compound	space group	case	theory	mean atomic volume [Å³/atom]	expt.
niobium rhenium silicide NbReSi<sub>4</sub>	C2/m, No. 12	(001)-plane biaxial strain: +2.4%	PET-OMAD-S (machine-learned potential)	14.0	-
AuIn	Cmmm	-	GGA-PBE	21.7	-
potassium palladium chloride K<sub>2</sub>PdCl<sub>4</sub>	P4/mmm, No. 123	(001)-plane biaxial strain: +0.75%	rev-vdW-DF2	29.0	unstrained K2PdCl4 (P4/mmm): volume 28.77 Å³/atom (diffraction)
WP	P-6m2	+2% uniaxial strain along [11-20]	SevenNet-l3i5 (machine-learned potential)	14.6	unstrained WP (Pnma): volume 14.39 Å³/atom (diffraction)
Pb<sub>3</sub>STe<sub>2</sub>	Cmcm, No. 63	-	PET-OMat-S (machine-learned potential)	32.8	-
Cd<sub>2</sub>GeSiO<sub>6</sub>	R3, No. 146	-	LDA	10.7	-
Sn<sub>3</sub>GeO<sub>8</sub>	Cmmm, No. 65	-	MACE-MPA-0 (machine-learned potential)	11.8	-
palladium silicide PdSi<sub>4</sub>	Ccce, No. 68	-	PET-OMAD-S (machine-learned potential)	15.0	-
ScBN<sub>2</sub>	Cm, No. 8	-	GGA-PBE	10.4	-
WSiC<sub>2</sub>	I-42d, No. 122	(001)-plane biaxial strain: +1%	GGA-PBEsol	11.7	-
indium gallium nitride In<sub>3</sub>GaN<sub>4</sub>	Cc, No. 9	-	GFN1-xTB (tight binding)	16.1	-
magnesium zinc sulfide Mg<sub>3</sub>Zn<sub>5</sub>S<sub>8</sub>	Pm, No. 6	-	MACE-MPA-0+D3(BJ) (machine-learned potential)	20.9	-
SiGe	R-3m	-0.5% biaxial strain in the (11-20) plane	GGA-PBE	21.9	-
tin molybdenum selenide SnMoSe<sub>4</sub>	P-3m1, No. 164	-	PBE+D3(BJ)	22.0	-
molybdenum tungsten sulfide MoW<sub>3</sub>S<sub>8</sub>	Imm2, No. 44	[001] axis strained uniaxially by +2.4%	PBE+D3(BJ)	17.7	-
silver copper iron fluoride Ag<sub>4</sub>Cu<sub>3</sub>FeF<sub>12</sub>	P-1, No. 2	-	PBE+U	13.4	-
NaZnHCl2	Pmmm	-	GGA-PBEsol	16.8	-
RuCo3Si8	R-3m	at 7.5 GPa	GGA-PBE	12.9	-
Zn-Hg-Sn compound Zn<sub>2</sub>HgSn	Cm, No. 8	-	GGA-PBEsol	20.1	-
Cu2AlGaO4	P-3m1	-	LDA	10.2	-
indium gallium zinc oxide InGaZnO<sub>4</sub>	R3m, No. 160	[11-20] axis strained uniaxially by +1.6%	GGA-PBE	12.2	-
As<sub>2</sub>Te<sub>3</sub>	C2/m, No. 12	-	PET-MAD-S 1.6+D3(BJ) (machine-learned potential)	29.3	volume 28.25 Å³/atom (diffraction)
tantalum molybdenum boride TaMoB<sub>4</sub>	P-6m2, No. 187	-	PET-OMat-S (machine-learned potential)	9.5	-
AlBN<sub>2</sub>	Pmc2<sub>1</sub>, No. 26	[100] axis strained uniaxially by +3%	CHGNet 0.3.0+D3(BJ) (machine-learned potential)	8.1	-
SnSiO<sub>4</sub>	Cmmm, No. 65	(010)-plane biaxial strain: -1%	GGA-PBEsol	9.8	-
silver aluminum telluride AgAlTe<sub>2</sub>	R-3m, No. 166	-	GGA-PBE	25.1	AgAlTe2 (I-42d): volume 29.31 Å³/atom (diffraction)
Ge<sub>3</sub>Si	P3m1, No. 156	(0001)-plane biaxial strain: -2.25%	PET-OMat-S (machine-learned potential)	22.1	-
Ag-Co-Sn compound Ag<sub>3</sub>Co<sub>3</sub>Sn<sub>2</sub>	Pm, No. 6	-	PET-OMat-S (machine-learned potential)	16.2	-
21R-SiC	-	(0001)-plane biaxial strain: +0.8%	Tersoff (force field)	10.5	unstrained SiC (P3m1): volume 10.35 Å³/atom (diffraction)
Hf-Co-Ga compound HfCoGa<sub>5</sub>	P4/mmm, No. 123	(001)-plane biaxial strain: +1%	MACE-MPA-0 (machine-learned potential)	16.2	-
SrHgPBr	Pmm2	-1% uniaxial strain along [010]	revPBE+D3(BJ)	28.2	-
AlB2-type ThNi<sub>2</sub>	-	-	r2SCAN+rVV10	17.9	volume 17.50 Å³/atom (diffraction)